First-principles data

At the DFT (PBEsol) level, HfP2S6 (Fdd2, orthorhombic) (-0.5% equibiaxial strain in (001)) shows a volume of 27 Å³/atom.
According to PBE+D3, Se (Pm-3m, cubic) has a volume of 22 Å³/atom. Measurements on Se (P21/c) find a volume of 30.13 Å³/atom (diffraction).
According to DFT (PBEsol), SrCd2Sb2 (P-3m1) has a volume of 30 Å³/atom. Experiment gives SrCd2Sb2 (P-3m1) a volume of 30.04 Å³/atom (diffraction).
At the MACE-MPA-0 (machine-learned potential) level, NaTmO2 (I41/amd) (+1.5% biaxial strain in the (001) plane) shows a volume of 14 Å³/atom.
At the DFT (PBE) level, Tb2Ni12Si7 (P-6) shows a volume of 13 Å³/atom.
At the PET-OMat-S (machine-learned potential) level, HgZnSe2 (P3m1) (at 3 GPa) shows a volume of 26 Å³/atom.
At the RPBE level, B2 RuTi (Pm-3m, cubic) shows a volume of 15 Å³/atom. Experimentally, RuTi (Pm-3m) has a volume of 14.47 Å³/atom (diffraction).
At the optB88-vdW level, 1T-PtSe2 (P-3m1) (+1.6% biaxial strain in the (0001) plane) (remark: doubtful: it relaxed to a cell whose proportions differ from the given one's by over 8%) shows a volume of 22 Å³/atom. When unstrained PtSe2 (P-3m1) is measured, the volume is 20.18 Å³/atom (diffraction).
At the PET-OMat-S (machine-learned potential) level, In3GaAs3Bi (Amm2, orthorhombic) shows a volume of 31 Å³/atom.
According to DFT (PBEsol), Ir has a volume of 14 Å³/atom. In experiments on it, the volume is 14.15 Å³/atom (diffraction).
According to DFT (PBEsol), Au4In7Sb (Amm2) (+3% uniaxial strain along [010]) has a volume of 24 Å³/atom.
According to DFT (PBEsol), intermetallic Fe4CoNi5 (P4/mmm, tetragonal) has a volume of 11 Å³/atom.
At the PBE+D3(BJ) level, magnesium cadmium zinc oxide (Mg2CdZnO4) (P4/mmm, tetragonal) shows a volume of 11 Å³/atom.
According to PET-OMat-S (machine-learned potential), ruthenium cobalt nickel silicide (RuCoNiSi6) (I4mm, tetragonal) has a volume of 14 Å³/atom.
According to EAM (force field), FeNi9 (P-6m2) has a volume of 11 Å³/atom.
According to DFT (r2SCAN), CaSi2 (I4/mmm) has a volume of 20 Å³/atom. Experiment gives CaSi2 (P-3m1) a volume of 22.25 Å³/atom (diffraction).
According to PET-OMat-S (machine-learned potential), iron selenide (FeSe) (Fm-3m, cubic) (remark: not the ground state) has a volume of 17 Å³/atom. In experiments on FeSe (P4/nmm), the volume is 19.65 Å³/atom (293 K, diffraction).
According to PET-OMat-S (machine-learned potential), GeSnSSe (Amm2, orthorhombic) (pressure: 6 GPa) has a volume of 21 Å³/atom.
According to Tersoff (force field), SiO2 (I-4, tetragonal) (-1.5% equibiaxial strain in (110)) has a volume of 16 Å³/atom. Experimentally, unstrained SiO2 (P3221) has a volume of 12.56 Å³/atom (298 K, diffraction).
At the vdW-DF-cx level, barium tin oxide (BaSn3O4) (Cm, monoclinic) shows a volume of 18 Å³/atom.
According to MACE-MPA-0 (machine-learned potential), In4TeSe2S (Cm, monoclinic) has a volume of 30 Å³/atom.
According to MS2, SrAg5 (P6/mmm) has a volume of 21 Å³/atom. When it is measured, the volume is 21.29 Å³/atom (diffraction).
According to DFT (PBE), WP (P-6m2) has a volume of 15 Å³/atom. When WP (Pnma) is measured, the volume is 14.39 Å³/atom (diffraction).
According to DFT (PBE), bismuth indium oxide (BiIn3O6) (R3, rhombohedral) has a volume of 14 Å³/atom.
At the DFT-LDA level, Sn3C2Ge (P3m1) shows a volume of 19 Å³/atom.
At the PET-OMat-S (machine-learned potential) level, Mg2Co3Cu3C2 (P-4m2) shows a volume of 11 Å³/atom.
According to r2SCAN+D3(BJ), 3R-GaSe (-1% equibiaxial strain in (0001)) has a volume of 24 Å³/atom. When unstrained GaSe (P63/mmc) is measured, the volume is 24.24 Å³/atom (diffraction).
At the SevenNet-0 (machine-learned potential) level, lanthanum aluminum oxide (LaAlO3) (P3m1, trigonal) (remark: doubtful: it relaxed to a cell whose proportions differ from the given one's by over 8%) shows a volume of 14 Å³/atom. Experimentally, LaAlO3 (Pm-3m) has a volume of 11.08 Å³/atom (diffraction).
According to PET-OMat-S (machine-learned potential), intermetallic RuCoNi2Al4 (Pmmm, orthorhombic) has a volume of 12 Å³/atom.
At the PET-MAD-S 1.6 (machine-learned potential) level, CaHgF3 (R3c) shows a volume of 17 Å³/atom.
At the DFT (PBE) level, wurtzite InAs (P63mc) (-1.5% biaxial strain in the (0001) plane) shows a volume of 29 Å³/atom. Experiment gives unstrained InAs (F-43m) a volume of 27.79 Å³/atom (diffraction).
According to PBEsol+SOC, bismuth lead hafnium oxide (Bi2PbHfO6) (R-3, rhombohedral) (pressure: 3 GPa) has a volume of 16 Å³/atom.